DFT results

When aluminum substituting for germanium (Al_Ge) (next to 2 C and 2 Ge) in tetragonal Ge₄SiC (space group I4̄m2, tetragonal) (substituted fraction x = 1/20) is calculated with PET-OMAD-S (machine-learned potential), the energy of substitution is -0.59 eV.
We ran DFT-HSE06 on tetragonal NbPd₃Zn₂ (110) (space group P4/mmm, tetragonal) (4.0 Å thick film) (remark: doubtful: it includes the strain energy of another functional's geometry) and found that its surface energy per unit area is 1.69 J/m².
When rhombohedral CoPt₃ (112̄0) (space group R3̄m, rhombohedral) (5.4 Å thick film) is calculated with optB88-vdW, the E_vac − E_F is 5.33 eV.
When RbSnInCl6 (space group P312) is calculated with HISS, the calculated E_g^dir is 4.496 eV.
When rhombohedral YSc₂Pd₄In (space group R3̄m, rhombohedral) is calculated with DFT-HSE06, the electronic DOS in a window of about ±0.4 eV centered on the Fermi energy is 0.464 states/eV per atom.
We ran DFT-r2SCAN on selenium substituting for sulfur (Se_S) (site 2 of 3) in monoclinic ordered CdS₀.₆Te₀.₄ (space group Cm, monoclinic) (substituted fraction x = 1/9) and found that its lattice parameter along the a axis is 7.547 Å, its cell parameter along the b axis is 4.357 Å, its unit cell dimension c is 18.00 Å, its average distance from the impurity site to the 4 nearest atoms is 2.684 Å and its ΔV/V (per-atom volumes) is 0.854 %.
When aluminum substituting for germanium (Al_Ge) in orthorhombic Cd₂GeAs₄ (space group Pnma, orthorhombic) (substituted fraction x = 1/4) is calculated with DFT-r2SCAN, the energy of substitution is -0.44 eV.
When an isolated sheet of monoclinic ordered ZrSnS₃.₅Se₀.₅ (space group Pm, monoclinic) (N = 2 layers) is calculated with rVV10 (remark: doubtful), the E_vac − E_CBM is 6.33 eV.
We ran DFT-PBEsol on tetragonal AlZrTaO₆ (100) (space group P4₂nm, tetragonal) (4.7 Å thick film) and found that its ionization potential is 7.63 eV.
When tetragonal YScSe₂ (space group P4/mmm, tetragonal) is calculated with DFT (LDA), the electronic DOS in a window of about ±0.4 eV centered on the Fermi energy is 0.623 states/eV per atom.
When orthorhombic Nb₅Fe (100) (space group Cmmm, orthorhombic) (9.1 Å thick film) is calculated with MS-B86bl (remark: doubtful), the E_vac − E_F is 4.32 eV.
When a neutral tin interstitial (Snᵢ) in monoclinic Ni₇Sn₈ (space group P2/m, monoclinic) (30 atoms per supercell) is calculated with DFT-PBEsol, the electronic DOS in a window of about ±0.4 eV centered on the Fermi energy is 0.381 states/eV per atom.
When orthorhombic Ca₆Pd₅Ag (010) (space group Cmmm, orthorhombic) (7.4 Å thick film) is calculated with DFT (LDA) (remark: doubtful: it includes the strain energy of another functional's geometry), the surface energy per unit area is 1.04 J/m².
We ran vdW-DF2 on the (001) surface of Ni6Cu5Al (space group Immm) (16.0 Å film) (remark: doubtful: it includes the strain energy of another functional's geometry) and found that its surface energy per unit area is 1.32 J/m².
When Au substituting for Pb in PbO2 (space group Pnma) (1 in 8) is calculated with DFT-HSE06, the electronic DOS in a window of about ±0.4 eV centered on the Fermi energy is 0.088 states/eV per atom.
We ran HISS+SOC on monoclinic ordered YSc₀.₅Ga₀.₅N₂ (space group C2/m, monoclinic) and found that its calculated E_g is 2.17 eV.
We ran DFT (LDA) on CuPt-ordered GaP₀.₅As₀.₅ (112̄0) (7.8 Å thick film) and found that its ionization potential is 5.34 eV.
When an isolated sheet of rhombohedral SiTe (silicon monotelluride) (space group R3̄m, rhombohedral) (1-layer slab) is calculated with rev-vdW-DF2, the cleavage energy E_cl is 0.35 J/m².
When tetragonal Ti₄MoIr₃ (100) (space group I4/mmm, tetragonal) (6.6 Å thick film) is calculated with DFT (LDA), the E_vac − E_F is 4.30 eV.
When a neutral Ag vacancy in TaAgS2 (space group P63/mmc) (32-atom cell, from the pure elements) is calculated with DFT-r2SCAN, the energy of formation is -0.01 eV.
We ran DFT-r2SCAN on monoclinic Hf₈C₂N₃ (space group C2/m, monoclinic) and found that its minimum distance between any two atoms is 2.200 Å.
We ran DFT-r2SCAN on tetragonal Rb₂NaZrOF₅ (space group I4mm, tetragonal) and found that its calculated E_g is 5.61 eV.
When orthorhombic Hf₅ZrVSb₂ (space group Amm2, orthorhombic) is calculated with MACE-MPA-0 (machine-learned potential), the arithmetic mean of the Voigt and Reuss shear moduli is 46.06 GPa, the Young's modulus E in the Hill approximation is 120.3 GPa, the highest phonon frequency at q = 0 for the cell used in the calculation is 178.7 1/cm, the mixing enthalpy with respect to P6̄2m Zr₆VSb₂ and P6̄2m Hf₆VSb₂ is 5.933 meV per atom, the Poisson's ratio ν_H in the Hill approximation is 0.306 and the longitudinal wave velocity of the polycrystalline aggregate is 3.856 km s⁻¹.
When orthorhombic KHS (potassium hydrosulfide) (space group Pmc2₁, orthorhombic) is calculated with GW (G0W0@HSE06), the median of the energy distribution of optical transitions is 11.42 eV.
When orthorhombic FeB (iron monoboride) (space group Cmcm, orthorhombic) is calculated with PBEsol+DMFT, the largest long-lived d-shell local moment in the paramagnetic state is 0.984 Bohr magnetons and the largest equal-time local magnetic moment of any d shell is 1.925 Bohr magnetons.
We ran mTASK on a neutral sulfur-on-silicon antisite defect (S_Si) in tetragonal Li₂RaSiS₄ (space group I4̄2m, tetragonal) (32 atoms per supercell) (remark: doubtful) and found that its calculated maximum gap around the Fermi energy is 1.714 eV.
When a neutral selenium vacancy (V_Se) (site 6 of 9) in trigonal ordered PtSe₁.₈Te₀.₂ (space group P3m1, trigonal) (60 atoms per supercell) is calculated with rVV10, the electronic DOS in a window of about ±0.4 eV centered on the Fermi energy is 0.323 states/eV per atom.
We ran DFT-PBEsol on Ti3Mn5 (space group Im-3m) and found that its V/N is 12.0 A^3/atom.
When the (11-20) surface of Ga4AlN2As3 (space group R3m) (7.3 Å film) is calculated with DFT-PBEsol, the calculated E_g^dir is 1.106 eV.
We ran DFT-HSE06 on monoclinic wolframite scandium niobate (010) (17.0 Å thick film) and found that its calculated E_g is 5.27 eV. Measurements on bulk ScNbO4 (monoclinic wolframite-type, P2/c) find a band gap of 4.8 eV (powder, UV-vis diffuse reflectance).
We ran DFT-r2SCAN on rhombohedral Ba₆Ni₅O₁₅ (space group R32, rhombohedral) and found that its calculated maximum gap around the Fermi energy is 0.740 eV and its calculated highest occupied to lowest unoccupied eigenvalue gap is 0.740 eV.
When the (100) surface of WPtCu (space group P4/nmm) (5.5 Å film) is calculated with BEEF-vdW, the electronic DOS in a window of about ±0.2 eV centered on the Fermi energy is 0.638 states/eV per atom.